{"compound": "InAlSbAs", "space_group": "Pmm2, No. 25", "method": "PBE", "lattice constant a [angstrom]": 4.345, "b-axis length [angstrom]": 4.392, "c [angstrom]": 6.203, "ρ [g/cm^3]": 4.748, "avg. NN distance rNN [angstrom]": 2.615, "average nearest-neighbor distance around Al (CN = 4) [angstrom]": 2.611}
{"compound": "Al4GaB7N12", "space_group": "P3m1, No. 156", "method": "PET-OMat-S (machine-learned potential)", "formation energy per atom [eV/atom]": -0.91}
{"compound": "CuBiTeSe(010)", "space_group": "Pmc21, No. 26", "system": "13.1-Å-thick slab", "method": "PBE+D3", "ionization potential (IP) [eV]": 4.64}
{"compound": "FeCoNi", "space_group": "Imm2", "system": "(010) surface, 8.8 Å film", "method": "MACE-MPA-0 (machine-learned potential)", "surface energy γ [J m⁻²]": 2.48}
{"compound": "L12 TiCo3", "space_group": "Pm-3m", "observed": "volume = 11.38 Å³/atom (diffraction)", "method": "MEAM (force field)", "volume per atom [A^3/atom]": 11.7}
{"compound": "Bi2Sb2SeTe5", "system": "sheet", "method": "HSE06", "E_vac − E_CBM [eV]": 4.32}
{"compound": "m-ZrO2(001)", "system": "8.0-Å-thick slab", "observed": "ZrO2 (monoclinic, P21/c): mean surface energy = 1.9 J/m² (surface enthalpy, derived from calorimetric data)", "method": "PBEsol", "remark": "doubtful: it includes the strain energy of another functional's geometry", "surface energy γ [J m⁻²]": 1.43}
{"compound": "NbSiAs", "space_group": "P4/nmm, No. 129", "system": "substitutional Bi impurity at the As site (Bi_As), 1/8 substitution", "method": "r2SCAN", "ΔE_sub [eV]": 1.78}
{"compound": "AgCdSb3", "space_group": "I4mm, No. 107", "method": "LDA", "volume per atom [A^3/atom]": 23.7}
{"compound": "Si3H", "space_group": "P-3m1, No. 164", "method": "LAK", "computed VBM–CBM gap [eV]": 1.46}
{"compound": "Hg2Zn3S5", "space_group": "Cm, No. 8", "system": "neutral S vacancy (V_S) (site 2 of 5), supercell size: 30 atoms, reference: pure elements", "method": "PBEsol", "E_form [eV]": 3.71}
{"compound": "ZrSn3S8", "space_group": "R-3m, No. 166", "method": "LAK", "remark": "doubtful: it includes the strain energy of another functional's geometry", "formation energy per atom [eV/atom]": -0.78}
{"compound": "L10 CuNi(110)", "system": "15.7-Å-thick slab", "method": "PBE", "remark": "doubtful: it includes the strain energy of another functional's geometry", "surface energy γ [J m⁻²]": 1.89}
{"compound": "Cd3Zn3Se3Te2S", "space_group": "Cm, No. 8", "method": "r2SCAN", "remark": "doubtful: it includes the strain energy of another functional's geometry", "formation energy referenced to the R3m phases of CdZnSeTe and CdZnSeS [meV per atom]": -2.859}
{"compound": "CoCuAl2", "space_group": "Cmmm, No. 65", "system": "substitutional Au impurity at the Cu site (Au_Cu) (next to 6 Al and 4 Co), 1/9 substitution", "method": "r2SCAN", "ΔE_sub [eV]": 0.14}
{"compound": "Ru", "system": "(0001) film, about 8 Å thick, with Co for the outermost Ru", "method": "vdW-DF", "computed VBM–CBM gap [eV]": 0.00}
{"compound": "PdNiIn3", "space_group": "P3m1, No. 156", "method": "PBEsol", "formation energy per atom [eV/atom]": -0.34}
{"compound": "Hg2ZnTe3", "space_group": "P1, No. 1", "system": "neutral Hg vacancy (V_Hg) (site 4 of 4), supercell size: 24 atoms, reference: pure elements", "method": "PET-OMAD-S (machine-learned potential)", "E_form [eV]": 1.47}
{"compound": "Au2In3Sb", "space_group": "R3m, No. 160", "system": "neutral Sb on the Au site (Sb_Au) (next to 5 In and 3 Sb), +2% biaxial epitaxial strain on (0001) (ordered-phase indexing), 24-atom simulation cell", "method": "PBEsol", "avg. 1NN radial relaxation around the defect (+ outward, − inward) [angstrom]": 0.150, "maximum atomic displacement in the host lattice [angstrom]": 0.181}
{"compound": "MgCoO2(100)", "space_group": "Pmn21, No. 31", "system": "6.6-Å-thick slab", "method": "PBE0", "remark": "not the ground state", "E_vac − E_CBM [eV]": 2.28}
{"compound": "Si2GeSn(11-20)", "space_group": "P3m1, No. 156", "system": "10.3 Å slab, dangling bonds saturated with H", "method": "HSEsol", "computed VBM–CBM gap [eV]": 1.59}
{"compound": "LiRh2As(110)", "space_group": "Fm-3m, No. 225", "system": "8.3-Å-thick slab", "method": "r²SCAN+rVV10", "mean density of states in a window of roughly ±0.2 eV centred on EF [states/eV per atom]": 0.516}
{"compound": "Mg2SSe", "space_group": "R3m, No. 160", "method": "HSE03", "computed largest gap near EF [eV]": 3.495, "computed HOMO-LUMO gap [eV]": 3.495}
{"compound": "antifluorite Na2Te(110)", "system": "10.4-Å-thick slab", "method": "HSE06@PBE", "E_vac − E_CBM [eV]": 2.39}
{"compound": "Cu2InScO4", "space_group": "P-3m1, No. 164", "system": "neutral In on the Cu site (In_Cu), 32-site supercell", "method": "PBEsol", "avg. 1NN radial relaxation around the defect (+ outward, − inward) [angstrom]": 0.153, "maximum atomic displacement in the host lattice [angstrom]": 0.213}
{"compound": "ZrGeSi(010)", "space_group": "Fdd2, No. 43", "system": "11.4-Å-thick slab", "method": "PBEsol", "work function φ [eV]": 3.62}
{"compound": "Cr2SbTe(11-20)", "space_group": "P-6m2, No. 187", "system": "6.0-Å-thick slab", "method": "LDA", "mean density of states in a window of roughly ±0.2 eV centred on EF [states/eV per atom]": 0.573, "electron spin polarization in an energy window around EF [%]": 25.62, "largest single-site spin moment (m_max) [μB]": 3.840}
{"compound": "AlIn2P2As", "space_group": "Cm, No. 8", "method": "PBE+D3", "conduction-band effective mass [m0]": 0.07}
{"compound": "R8 Si(11-20)", "space_group": "R-3, No. 148", "system": "16.5 Å slab, dangling bonds saturated with H", "method": "LDA", "ionization potential (IP) [eV]": 4.51}
{"compound": "CrMnTe2(11-20)", "space_group": "P-3m1, No. 164", "system": "8.4-Å-thick slab", "method": "PBE", "net magnetic moment μ [μ_B/atom]": 1.95}
{"compound": "HfZrTiSiO8", "space_group": "Imm2", "method": "LAK", "remark": "doubtful: it includes the strain energy of another functional's geometry", "formation energy per atom [eV/atom]": -3.37}
{"compound": "Si3Ge2Sn(11-20)", "space_group": "P3m1, No. 156", "system": "6.0 Å slab, dangling bonds saturated with H", "method": "PBEsol", "E_vac − E_CBM [eV]": 3.34}